Simulation summary

[SevenNet-0 (machine-learned potential)] Mg2V2O7 (P-1), +1% uniaxial strain along [010]: atomic volume = 12.7 A^3/atom; vs lab value: unstrained Mg2V2O7 (P-1): volume = 12.13 Å³/atom (diffraction)
[DFT (PBEsol)] LuNi4Ga2Al (R-3m): atomic volume = 13.5 A^3/atom
[SevenNet-0 (machine-learned potential)] V3HgN2 (P63/mmc): atomic volume = 11.7 A^3/atom
[mBEEF] SnCd3STe3 (P3m1): atomic volume = 34.2 A^3/atom